According to PET-MAD-S 1.6 (machine-learned potential), ordered Ta0.5Nb0.5N (Pmm2) has a Hill shear modulus of 211.1 GPa, a Young's modulus (Voigt–Reuss–Hill average) of 500.4 GPa, a Poisson's ratio from the Hill-averaged bulk and shear moduli of 0.185, a longitudinal sound velocity vl (polycrystalline) of 6.875 km/s, a polycrystalline transverse sound velocity of 4.274 km/s and an elastic-constant Debye temperature TD of 633.7 K.
According to PBE, Mg7Zr (Fm-3m) has a V/N of 22.7 A^3/atom.
According to r2SCAN+rVV10, alpha-GeTe (R3m) has a Hill shear modulus of 28.62 GPa, a Young's modulus (Voigt–Reuss–Hill average) of 68.28 GPa, an elastic tensor component C11 of 100.7 GPa, an elastic tensor component C12 of 19.07 GPa and an elastic tensor component C13 of 20.48 GPa. Experiment gives it a shear modulus of 20 GPa (resonant ultrasound spectroscopy at room temperature) and a Young's modulus of 50.9 GPa (resonant ultrasound spectroscopy at room temperature).
At the PBEsol level, rock-salt magnesium sulphide (+1.5% (111) biaxial strain) shows a theoretical minimum direct energy gap of 3.390 eV.
According to PET-OMat-S (machine-learned potential), 4H-Ge (P63/mmc) (+3% biaxial strain in the (0001) plane, other dimensions held) has a ΔE vs. the undeformed cell of 17.85 meV/atom and a direction-averaged in-plane stress σip (positive for tension) of 3.741 GPa.
According to LDA, ordered Sc0.5Al0.5N (R-3m) (-1% (0001) biaxial strain) has a unit cell dimension a of 2.972 Å, a cell length c of 29.46 Å, a mass per unit volume of 4.420 g/cm3, an avg. NN distance rNN of 2.093 Å, a shortest N–X distance (X in the first shell) of 2.047 Å and a longest N–neighbour distance in the first coordination sphere of 2.165 Å.
According to vdW-DF-C09, ReRh (P4/mmm) (+2% axial strain in the [110] direction) has a V/N of 14.1 A^3/atom.
According to r2SCAN, BaAl2SnO6 (R32) has a theoretical VBM–CBM gap of 0.75 eV.
According to PBE, rhombohedral BFO (remark: not the ground state) has a V/N of 12.4 A^3/atom. Experiment gives BiFeO3 (R3c) a volume of 12.48 Å³/atom (diffraction).
At the PBE+D3(BJ) level, MgSnO2 (P4mm) (at 6 GPa) shows a V/N of 14.5 A^3/atom.
According to PBE, HfZrGe2O8 (C222) has a V/N of 12.7 A^3/atom.
According to PBE+U, Rb2InFeF6 (Fm-3m) has a V/N of 19.1 A^3/atom.
According to SevenNet-l3i5 (machine-learned potential), HgZn2O3 (Cm) has a minimum optical phonon frequency ω_min at the Γ point (imaginary modes negative) of 15.25 cm^-1.
According to PBEsol, Sc5In2N7 (C2/m) (+0.8% biaxial strain in the (010) plane) has a longest Sc–neighbour distance in the first coordination sphere of 2.288 Å and a relative change in the (010) interplanar spacing of -0.398 %.
At the PET-MAD-S 1.6 (machine-learned potential) level, LiCrRu2 (Fm-3m) (+0.5% (001) biaxial strain) shows a ΔE vs. the undeformed cell of 0.718 meV/atom and a direction-averaged in-plane stress σip (positive for tension) of 1.959 GPa.
According to PET-OMAD-S (machine-learned potential), NaCl-type scandium monoarsenide has a bulk elastic modulus of 89 GPa.
According to PBEsol, Y4InN5 (R-3m) (remark: doubtful) has a total (electronic + ionic) dielectric constant of 59.4.
At the PBE+D4 level, AuCu2I3 (P3m1) (-1.2% axial strain in the [11-20] direction) shows a theoretical minimum direct energy gap of 0.454 eV.
According to PBE, TiSi2TaC4 (P3m1) (+1.6% (11-20) biaxial strain) has a V/N of 12.5 A^3/atom.
According to PBEsol, TiSiC2 (P63mc) has a theoretical VBM–CBM gap of 1.12 eV.
At the SevenNet-l3i5 (machine-learned potential) level, Ba2ZrRuO6 (P4/mmm) shows a minimum optical phonon frequency ω_min at the Γ point (imaginary modes negative) of 80.24 cm^-1.
According to PET-OMat-S (machine-learned potential), carborundum (P-6m2) has a total energy with respect to the R3m structure of 1316 meV/atom.
According to PBE, ScNbO4 (P-4m2) (on the lattice of YNbO4) (remark: doubtful) has an electron band mass of 0.65 m_e.
According to PBE, SnHf5N8 (F-43m) has a V/N of 13.4 A^3/atom.
According to PBE, ordered PtGe0.25Si0.75 (Pm) has a V/N of 15.8 A^3/atom.
According to PBEsol, HfZrNb2N4 (P2/m) has a mean distance between the zirconium site and the 6 closest atoms of 2.240 Å.
At the PBE level, YLuSi2O7 (C2) (-0.8% (001) biaxial strain) shows a theoretical VBM–CBM gap of 4.83 eV.
According to HSEsol, ordered PbZr0.5Ti0.5O3 (P4/mmm) has a theoretical VBM–CBM gap of 2.80 eV.
At the CHGNet 0.3.0 (machine-learned potential) level, Ti3Co3Si2Ge (P-6) (-1% biaxial strain in the (0001) plane) shows a ΔE vs. the undeformed cell of 1.268 meV/atom and a direction-averaged in-plane stress σip (positive for tension) of -1.665 GPa.
According to optB88-vdW, AlGa2N3 (Fmm2) has a hole eff. mass (directional harmonic avg.) of 1.039 m_e.
According to PBEsol, hexagonal PtPb (+1% (10-10) biaxial strain) has a cell length c of 5.520 Å, a mass per unit volume of 15.21 g/cm3, an avg. NN distance rNN of 2.795 Å, a shortest Pt–X distance (X in the first shell) of 2.760 Å, a longest Pt–neighbour distance in the first coordination sphere of 2.837 Å and a relative change in the (10-10) interplanar spacing of -1.261 %. In experiments on unstrained PtPb (NiAs type (B8), P63/mmc), a = 4.25, c = 5.46 Å.
At the r2SCAN level, HfSi2O6 (C222) shows a theoretical VBM–CBM gap of 5.46 eV.